First-principles data

## InGaAs2 in Aem2, #39, ε_[001] = -0.5%, uniaxial
r2SCAN meta-GGA results
longest distance from Ga to its first shell of neighbours: 2.495 Å
mean transverse strain: 0.162 %

## NaAgCl2 in P4/mmm, #123
mBJ results
calculated band gap: 3.4 eV

## Fe2CoNi in P4/mmm, #123, biaxially strained by -1% in the (001) plane
DFT-LDA results
density of states within about 0.2 eV of the Fermi level: 1.379 states/eV per atom
spin polarisation near the Fermi level: -76.73 %
largest spin moment on one atom: 2.650 μB

## GeBiSbTe4 in I-4m2, #119
AM05 results
calculated band gap: 0.0 eV
expt.: GeBiSbTe4 (trigonal, R-3m): band gap 0.2 eV

## Mg3PAs in Pmm2, #25, biaxially strained by -1.5% in the (010) plane
HSEsol results
calculated band gap: 1.7 eV

## InAlO3 in R32, #155
DFT (PBE) results
elastic constant C33: 285.2 GPa
elastic constant C44: 75.58 GPa
Poisson's ratio (Hill average): 0.304
longitudinal speed of sound in a polycrystal: 7.201 km/s
transverse speed of sound in a polycrystal: 3.823 km/s
elastic Debye temperature: 573.5 K

## rhombohedral Ni3C
SevenNet-0 (machine-learned potential) results
volume: 10 Å³ per atom

## FeCoSi4 in R-3m, #166, ε_[1-100] = -1.2%, uniaxial
DFT (PBE) results
density of states within about 0.2 eV of the Fermi level: 0.590 states/eV per atom

## Ba2ZrTiO6 in P4/mmm, #123
GLLB-SC results
calculated band gap: 3.7 eV
expt.: Ba2ZrTiO6 (alloy, Pm-3m): band gap 3.3 eV (diffuse reflectance)

## Zr3Mo2CrN6 in P3m1, #156
SevenNet-l3i5 (machine-learned potential) results
remark: not the ground state
formation energy: -0.8 eV per atom

## Ag3Sb in Pmm2, +1% biaxial strain in the (001) plane, other dimensions held
DFT (PBEsol) results
remark: doubtful
energy relative to the unstrained cell: 2.453 meV/atom

## Cr3TiSi4 in R3, #146, lattice parameters set to Cr3MnSi4 values
DFT (PBE) results
density of states within about 0.2 eV of the Fermi level: 0.681 states/eV per atom